Crystal; Space group; Method; Average volume per atom [Å³/atom]; experimental value
AlB2-type MoB₂; -; optB86b-vdW; 8.8; volume = 8.14 Å³/atom (diffraction)
Zr₂TaMo₃; P2/m; SevenNet-0 (machine-learned potential); 18.3; -